First-principles data

Al₂Se₃ in Imm2, no. 44 | DFT (PBEsol) | average volume per atom 24.6 Å^3/atom [observed: Al2Se3 (Cc): volume = 24.63 Å³/atom (diffraction)]
CuGaPdZn in F-43m, no. 216 | r2SCAN+rVV10 | average volume per atom 13.4 Å^3/atom
MoRe₂S₅Te in Cm, no. 8 | rVV10 | average volume per atom 19.7 Å^3/atom
Ga₂Ir₃Sr in P6/mmm, no. 191 | DFT (PBEsol) | average volume per atom 17.4 Å^3/atom